Simulation summary

Task: estimate the vdW-DF3-opt1 result for the cesium magnesium arsenide CsMg4As3 (P4/mmm).
Answer: conduction-band effective mass 0.34 m_e

Task: estimate the TASK result for HfTi2GeC4 (P3m1) (on the lattice of HfTi2SiC4).
Answer: calculated E_gap 1.18 eV

Task: estimate the PBEsol result for the Y-Sc-Zn compound YScZn2 (P4/mmm) (remark: doubtful).
Answer: ρ × λ parallel to the c axis 23.68 10⁻¹⁶ Ω m²

Task: estimate the PET-OMAD-S (machine-learned potential) result for the scandium indium sulfide ScInS2 (R-3m).
Answer: bulk modulus B 52 GPa

Task: estimate the AM05 result for Ga4HgP4S (R3m) (remark: doubtful: it includes the strain energy of another functional's geometry).
Answer: ΔH_f -0.38 eV per atom

Task: estimate the HSEsol result for La6MoO12 (R-3).
Answer: calculated E_gap 3.70 eV

Q: What does HSE06 give for AlB2PAs2 (Imm2) (at 5 GPa)?
A: The calculated minimum direct energy gap is 1.989 eV.

Task: estimate the SevenNet-0 (machine-learned potential) result for ZrMoGe4 (Cmmm).
Answer: atomic volume 16.9 Å^3/atom

Task: estimate the HSE06 result for the Ta-Mn compound Ta3Mn (Cmmm).
Answer: ΔH_f 0.45 eV per atom

Measurements on O8SeTe3 (P-1) find a volume of 14.64 Å³/atom (diffraction).
Q: What does SevenNet-0+D3(BJ) (machine-learned potential) give for O8SeTe3 (Pm) (remark: doubtful: it relaxed to a cell whose proportions differ from the given one's by over 8%)?
A: The atomic volume is 14.3 Å^3/atom.

Q: What does HSE06 give for Ni5InTe (P4/mmm) (remark: without LO-TO splitting)?
A: The ω_max(Γ) is 251 cm-1.

Q: What does r²SCAN give for ordered In0.5Ga0.5As0.25Sb0.5P0.25 (Pm)?
A: The atomic volume is 27.9 Å^3/atom.

Q: What does revPBE0 give for the niobium ruthenium arsenide NbRuAs (F-43m)?
A: The calculated minimum direct energy gap is 3.185 eV.

Q: What does r²SCAN+SOC give for La3SbAs2 (Immm)?
A: The DOS near E_F (about ±0.2 eV) is 0.065 states/eV per atom.

Task: estimate the PBEsol result for CuSn2GaO4 (C2/m) (+1% uniaxial strain along [001]).
Answer: atomic volume 13.9 Å^3/atom

Task: estimate the PBEsol result for the barium copper germanide BaCuGe (P6_3/mmc).
Answer: lowest optical-branch frequency at the BZ center (negative for an imaginary mode) 58.19 cm-1, phonon-limited in-plane resistivity ρ_ab at 300 K 26.13 μΩ cm, c-axis electron-phonon resistivity at 300 K 111.5 μΩ cm, λ_ep 0.529 and electron mean free path at 300 K 4.201 nm

Task: estimate the MACE-MPA-0 (machine-learned potential) result for the Au-Pd-Cu-Sn compound AuPdCuSn (I-4m2).
Answer: ΔH_f -0.21 eV per atom

Q: What does PET-OMAD-S (machine-learned potential) give for ordered Cd0.2Hg0.4Zn0.4Se (R3m)?
A: The atomic volume is 26.0 Å^3/atom.

Q: What does PET-OMat-S (machine-learned potential) give for the Ti-Nb-Al compound TiNb2Al9 (Fmmm) (P = 10 GPa)?
A: The lowest optical-branch frequency at the BZ center (negative for an imaginary mode) is 129.8 cm-1.

Task: estimate the LDA result for the Sc-Rh-Ga-Al compound ScRhGaAl4 (P4/mmm).
Answer: atomic volume 16.1 Å^3/atom

When Lu2O7V2 (Fd-3m) at ambient pressure is measured, the ordered moment is 0.95 μB (powder, for V, 5 K, SQUID saturation moment per V).
Q: What does r²SCAN-L give for pyrochlore Lu2O7V2 (Fd-3m) (P = 9 GPa)?
A: The DOS near E_F (about ±0.4 eV) is 0.287 states/eV per atom, the electron spin polarization in an energy window around E_F is 99.07 % and the largest local spin magnetic moment μ_spin is 0.978 μ_B.

Task: estimate the optB88-vdW result for BiSb2ScSe2Te4 (Pm).
Answer: conduction-band effective mass 0.24 m_e

Task: estimate the PBEsol result for NaAlPb2O6 (R3).
Answer: stiffness matrix element C33 171.2 GPa, stiffness matrix element C44 61.39 GPa, Poisson's ratio ν_H in the Hill approximation 0.273, longitudinal wave speed c_L in a polycrystal 5.062 km/s, polycrystalline transverse sound velocity 2.828 km/s and Debye temperature from elastic constants 406.2 K

Q: What does r²SCAN+SOC give for Bi2GeSnTe5 (R3m) (uniaxial ε_[1-100] = +2.4%, ε_⊥ = 0)?
A: The calculated E_gap is 0.00 eV.

Task: estimate the SevenNet-l3i5 (machine-learned potential) result for the Co-Pt-Ni compound CoPt2Ni2 (I4mm).
Answer: atomic volume 12.9 Å^3/atom

Task: estimate the optB88-vdW result for CuIO2Sr2 (R-3m).
Answer: atomic volume 23.7 Å^3/atom

Q: What does PBEsol give for CN2Nb2Ta (Amm2)?
A: The longitudinal wave speed c_L in a polycrystal is 7.609 km/s, the polycrystalline transverse sound velocity is 4.453 km/s and the Debye temperature from elastic constants is 664.5 K.

In experiments on O2Sn (P42/mnm), the refractive index is 1.997 (at 589 nm). In experiments on O2Sn (rutile, P42/mnm), the electronic permittivity is 4.
Q: What does BLYP give for α-PbO2-type O2Sn (remark: doubtful)?
A: The average high-frequency dielectric constant is 5.398 and the zero-frequency electronic refractive index (directional average) is 2.323.

Q: What does HSEsol+SOC give for the lanthanum indium copper silicide La2InCuSi2 (P-6m2)?
A: The atomic volume is 22.9 Å^3/atom.

Task: estimate the HSE06 result for ordered Mg0.5Hg0.5Se (Pmn2_1).
Answer: atomic volume 27.9 Å^3/atom

Q: What does r²SCAN give for CuLa2LiO2S2 (P-4m2) (+1.6% biaxial strain in (100), no Poisson relaxation)?
A: The elastic strain energy is 4.943 meV/atom and the average in-plane stress (tensile positive) is 2.789 GPa.

Task: estimate the PBEsol result for the Y-La-Cu compound Y2LaCu (P4mm).
Answer: direction-averaged resistivity scaling figure of merit (ρ_0λ) 11.38 10⁻¹⁶ Ω m², resistivity–mean free path product in the basal plane 9.476 10⁻¹⁶ Ω m², ρ × λ parallel to the c axis 19.00 10⁻¹⁶ Ω m², Poisson's ratio ν_H in the Hill approximation 0.299, longitudinal wave speed c_L in a polycrystal 3.583 km/s and polycrystalline transverse sound velocity 1.918 km/s